Formula, Symmetry, System, expt., Functional, Result
InNbO4, Cmcm, -, InNbO4 (P2/c): volume = 11.96 Å³/atom (diffraction), PET-OMAD-S (machine-learned potential), volume 14.8 Å³/atom
monoclinic ordered RuPSe0.5S0.5, "Pc, No. 7", "(2,2) superlattice", -, r2SCAN, hole mass (harmonic mean over directions) 0.644 m_e
GdAlGa, P6/mmm, 1 + 1 superlattice, -, PBEsol, volume 20.4 Å³/atom
ZnSiAsP, P-4, 2 + 2 superlattice, -, HSE06, hole mass (harmonic mean over directions) 0.288 m_e
monoclinic Po3AsP, "P2/m, No. 10", "(1,1) superlattice", -, r2SCAN+D4, calculated band gap 0.00 eV
orthorhombic MoIrCo2, "Ama2, No. 40", -, -, BEEF-vdW, density of states within about 0.4 eV of the Fermi level 0.861 states/eV per atom; spin polarisation near the Fermi level -2.50 %; largest spin moment on one atom 0.880 μB
tetragonal VPt, "P4/mmm, No. 123", -, -, LDA, density of states within about 0.4 eV of the Fermi level 0.804 states/eV per atom
Ir4SiGe, Pmc21, 1 + 1 superlattice, -, PBEsol, density of states within about 0.4 eV of the Fermi level 0.517 states/eV per atom